- TaNbCN (space group Pmma), 1 + 1 superlattice: PET-OMat-S (machine-learned potential) volume 11 Å³ per atom
- Ni$_{2}$PdMn (space group I$\bar{4}$m2): MACE-MPA-0 (machine-learned potential) (remark: not the ground state) volume 13 Å³ per atom
- TiNb$_{2}$HfSi$_{8}$ (space group Amm2): DFT (PBEsol) volume 15 Å³ per atom
- hexagonal nickel selenide: DFT (PBE) volume 15 Å³ per atom [measured: volume 15.55 Å³/atom (diffraction)]